How well do first-principles methods describe BaSb2 (P21/m)?

Volume: calculated: PBE 36.09 Å³/atom; r2SCAN+rVV10 35.28 Å³/atom | experiment: 34.73 Å³/atom (293 K, diffraction); 35.13 Å³/atom (diffraction)